{"compound": "AgGaOTe", "space_group": "R3m", "system": "under an applied pressure of 8 GPa", "method": "DFT (LDA)", "volume [Å³ per atom]": 16}
{"compound": "IrPtNi2Si4", "space_group": "Pm", "method": "DFT (LDA)", "calculated band gap [eV]": 0.0}
{"compound": "berlinite (AlPO4)", "space_group": "P3121", "method": "DFT (LDA)", "remark": "doubtful", "hole mass (harmonic mean over directions) [m_e]": 3.866}
{"compound": "Au4BN2Cl", "space_group": "P4/mmm", "method": "PET-OMAD-S (machine-learned potential)", "energy of formation [eV per atom]": 0.5}
{"compound": "kagome LuMn6Sn6", "system": "ferromagnetic", "method": "DFT-PBEsol", "density of states within about 0.4 eV of the Fermi level [states/eV per atom]": 0.593, "spin polarisation near the Fermi level [%]": -15.72, "largest spin moment on one atom [μB]": 2.311, "expt.": "LuMn6Sn6 (P6/mmm): ordered moment = 2.14 μB (for Mn, 2 K, neutron diffraction)"}
{"compound": "WO2", "system": "sheet", "method": "DFT-PBEsol", "mean in-plane Young's modulus of the sheet [N/m]": 246.6}
{"compound": "HgPb2Sn", "space_group": "Cm", "system": "under an applied pressure of 1.5 GPa", "method": "PET-OMat-S (machine-learned potential)", "remark": "doubtful", "volume [Å³ per atom]": 29}
{"compound": "platinum monosilicide", "space_group": "Pmmn", "method": "DFT-PBEsol", "density of states within about 0.2 eV of the Fermi level [states/eV per atom]": 0.126}
{"compound": "ScAlP2", "space_group": "P3m1", "method": "DFT-PBE", "lattice constant a [Å]": 4.031, "lattice constant c [Å]": 6.677, "density [g/cm³]": 2.366, "mean distance to the nearest neighbour [Å]": 2.430, "shortest distance from Sc to its first shell of neighbours [Å]": 2.511, "longest distance from Sc to its first shell of neighbours [Å]": 2.614}
{"compound": "Ni2In-type Cu2In", "method": "DFT-PBEsol", "density [g/cm³]": 9.123, "mean distance to the nearest neighbour [Å]": 2.569, "lattice constant a [Å]": 4.397, "lattice constant c [Å]": 5.261, "mean distance from the Cu site to its first shell of neighbours [Å]": 2.784, "expt.": "a = 4.27, c = 5.24 Å (NiAs type, composition may deviate from nominal)"}
{"compound": "Ca2Ag3Ga3", "space_group": "Pm", "method": "PET-OMat-S (machine-learned potential)", "volume [Å³ per atom]": 22}
{"compound": "zinc-blende GaN", "space_group": "F-43m", "method": "DFT (LDA)", "bulk modulus [GPa]": 199, "expt.": "GaN (wurtzite, P63mc): bulk modulus = 195 GPa"}
{"compound": "Hg2SO4", "space_group": "P2/c", "system": "-3% biaxial strain in the (001) plane", "method": "PET-OMat-S+D3(BJ) (machine-learned potential)", "energy relative to the unstrained cell [meV/atom]": 4.492, "mean in-plane stress, positive in tension [GPa]": -1.265}
{"compound": "Hf3Ta2Se8Te2", "space_group": "P3m1", "system": "at 1.5 GPa", "method": "r2SCAN+D3(BJ)", "volume [Å³ per atom]": 24}
{"compound": "CsBiF4", "space_group": "R-3m", "method": "DFT-PBEsol", "remark": "without LO-TO splitting", "top optical phonon [cm⁻¹]": 424}
{"compound": "Heusler LiPd2Ge", "space_group": "Fm-3m", "method": "DFT-r2SCAN", "volume [Å³ per atom]": 14}
{"compound": "YbMg2SbBi", "space_group": "P3m1", "system": "under uniaxial strain of -1.5% in the [0001] direction", "method": "DFT-PBE", "lowest optical phonon at the zone centre (negative if imaginary) [cm⁻¹]": 65.27}
{"compound": "cadmium monosulfide", "space_group": "P63/mmc", "method": "r2SCAN+rVV10", "lowest optical phonon at the zone centre (negative if imaginary) [cm⁻¹]": 62.57}
{"compound": "LiBeAs", "space_group": "P63/mmc", "method": "DFT-PBE", "calculated smallest direct gap [eV]": 1.843}
{"compound": "Ta2Ir3Pt3B2", "space_group": "P4mm", "method": "MACE-MPA-0 (machine-learned potential)", "volume [Å³ per atom]": 16}
{"compound": "YScGa2N4", "space_group": "R-3m", "method": "PET-OMAD-S+D3(BJ) (machine-learned potential)", "energy of formation [eV per atom]": -1.1}
{"compound": "RhCo3", "space_group": "R-3m", "method": "PET-OMat-S (machine-learned potential)", "bulk modulus [GPa]": 187}
{"compound": "Ge2Bi2Te5", "space_group": "Cm", "method": "WC", "remark": "doubtful: the gap is so narrow that the bands may be crossed or inverted", "calculated band gap [eV]": 0.1}
{"compound": "CsRbSc2Se4", "space_group": "C2/m", "method": "RPBE", "calculated band gap [eV]": 1.5}
{"compound": "VNbCN", "space_group": "R3m", "method": "DFT-PBE", "lattice constant a [Å]": 3.059, "lattice constant c [Å]": 14.91, "density [g/cm³]": 7.004, "mean distance to the nearest neighbour [Å]": 2.118}
{"compound": "ordered Cd0.25Hg0.25Zn0.5S", "space_group": "P3m1", "system": "+1.2% (0001) biaxial strain", "method": "Stillinger-Weber (force field)", "energy relative to the unstrained cell [meV/atom]": 2.900, "mean in-plane stress, positive in tension [GPa]": 1.711}
{"compound": "Fe3Ni2", "space_group": "C2/m", "system": "+2.4% biaxial strain in the (100) plane", "method": "DFT-PBEsol", "lattice constant a [Å]": 11.31, "lattice constant b [Å]": 4.068, "lattice constant c [Å]": 2.481, "density [g/cm³]": 8.508}
{"compound": "germanium disulphide", "space_group": "P6222", "system": "in the SiS2 lattice", "method": "DFT-PBEsol", "mean distance to the nearest neighbour [Å]": 2.195, "mean distance from the Ge site to its 4 nearest neighbours [Å]": 2.195}
{"compound": "double perovskite Ba2FeWO6", "space_group": "Fm-3m", "method": "DFT-PBEsol", "density [g/cm³]": 7.772, "mean distance to the nearest neighbour [Å]": 2.138, "lattice constant a [Å]": 8.050, "mean distance from the Fe site to its 6 nearest neighbours [Å]": 2.081, "expt.": "a = 8.135 Å (diffraction)"}
{"compound": "Fe3Co4Pt", "space_group": "I4/mmm", "method": "EAM (force field)", "remark": "doubtful: it relaxed to a cell whose proportions differ from the given one's by over 8%; without LO-TO splitting", "top optical phonon [cm⁻¹]": 319}
{"compound": "MgZn5O6", "space_group": "R3", "method": "rigid-ion Morse (force field)", "elastic constant C44 [GPa]": 42.51}
{"compound": "ordered Sc0.75In0.25N", "space_group": "Cmmm", "system": "+2% [001] uniaxial strain, lateral dimensions fixed", "method": "DFT (LDA)", "mean electron mass [electron masses]": 0.30}